Calculated properties

HSEsol run on KZnSb in P6̄m2, (112̄0) surface plane, film 11.2 angstroms in thickness finished: EA = 2.8 eV
MACE-MPA-0 (machine-learned potential) run on Ti₆CoCu₅ in Cmm2, (010) surface plane, film 19.4 angstroms in thickness finished: surface formation energy = 1.6 J m-2
LDA run on KPb₂C₂O₆F in P6₃/mmc finished: cell volume per atom = 13 Å³ per atom [lab value: volume 14.12 Å³/atom (296 K, diffraction)]
HSE06 run on Ga3Al2P2Sb3 in R3m, (11-20) surface, 4.1 Å film finished: ionization potential (IP) = 5.7 eV
PET-OMat-S+D3(BJ) (machine-learned potential) run on Ba₂Se₃ in P1̄, (010) surface plane, film 4.9 angstroms in thickness finished: surface formation energy = 0.6 J m-2
PET-OMat-S (machine-learned potential) run on Nb₄MnMo in P2/m finished: cell volume per atom = 17 Å³ per atom
HSE06 run on Li3CeSb2 in P-3m1, (10-10) surface, 15.7 Å film finished: net magnetic moment μ = 0.2 Bohr magnetons per atom
HSE06 run on CaSc₂In₉ in P4/mmm, neutral H in an interstitial position, periodic cell with 24 atoms finished: density of states within about 0.4 eV of the Fermi energy = 0.380 states/eV per atom